| compound | space group | case | theory | remark | result | lab value |
|---|---|---|---|---|---|---|
| Ag$_3$Ir$_5$S$_9$ | P31m, trigonal | - | hybrid DFT (HSE06) | - | theoretical band gap with spin-orbit coupling 1.56 eV; density 8.07 g/cm³; energy above competing phases 64 meV/atom | - |
| CsDySb$_2$Te$_5$ | Pnma, orthorhombic | - | hybrid DFT (HSE06) | 4f levels left out | theoretical band gap 1.11 eV | - |
| Ca4InO5 | I4/m | - | DFT (r2SCAN) | - | volume 14.0 Å³/atom | - |
| Zr$_4$WGe$_3$(2$\bar{1}$$\bar{1}$2) slab | P$\bar{3}$1m, trigonal | - | DFT (r2SCAN) | - | work function 3.76 eV | - |
| BaSnTeO$_6$ | P312, trigonal | - | DFT (r2SCAN) | - | density 5.56 g/cm³; energy above competing phases -33 meV/atom; cohesive energy 4.69 eV/atom | - |
| ThB$_2$C | Pmma, orthorhombic | - | r2SCAN+rVV10 | - | theoretical band gap 0.00 eV | - |
| ZrTiN$_2$ | I4$_1$/amd, tetragonal | - | DFT (r2SCAN) | - | theoretical band gap 0.00 eV | - |
| CaLa$_3$Te$_4$ | Pm$\bar{3}$m, cubic | - | r2SCAN+rVV10 | - | net moment 0.00 μB/atom | - |
| BaCaIr$_4$ | F$\bar{4}$3m, cubic | - | DFT (r2SCAN) | - | volume 19.1 Å³/atom | - |
| ThIrSb | P$\bar{6}$2m, hexagonal | - | DFT (r2SCAN) | - | volume 23.2 Å³/atom | - |
| delafossite CuRhO$_2$ | - | - | DFT (r2SCAN) | - | volume 11.7 Å³/atom | volume = 11.71 Å³/atom (diffraction) |
| Sn$_{13}$Te$_{10}$S$_3$ | R3, rhombohedral | temperature: 300 | Boltzmann equation in PET-MAD, on a structure that the potential relaxed and DFT didn't | - | share of the lattice thermal conductivity that is tunnelling between modes at 300 K by the Boltzmann equation in a learned potential 36.05 %; share of the heat-carrying phonons' scattering that is by four-phonon collisions at 300 K by the Boltzmann equation in a learned potential 6.8 %; free path beyond which half of the heat is carried at 300 K by the Boltzmann equation in a learned potential 18.6 nm; lattice thermal conductivity along a at 300 K by the Boltzmann equation in a learned potential 0.99 W/(m K); lattice thermal conductivity along b at 300 K by the Boltzmann equation in a learned potential 0.99 W/(m K); lattice thermal conductivity along c at 300 K by the Boltzmann equation in a learned potential 0.71 W/(m K) | - |
| Ta$_9$C$_5$(01$\bar{1}$1) slab | R$\bar{3}$m, rhombohedral | - | DFT-PBEsol | - | surface energy 2.79 J/m2 | - |
| GeSb2PTeI3 | R3m | (11-20) surface | r2SCAN+rVV10 | - | surface energy 0.35 J/m2 | - |
| WAlC$_2$ | P6$_3$/mmc, hexagonal | - | DFT (r2SCAN) | - | volume 9.8 Å³/atom | - |
| calcite-type aluminum orthoborate | - | - | DFT (r2SCAN) | - | electronic permittivity by r2SCAN 3.04 | - |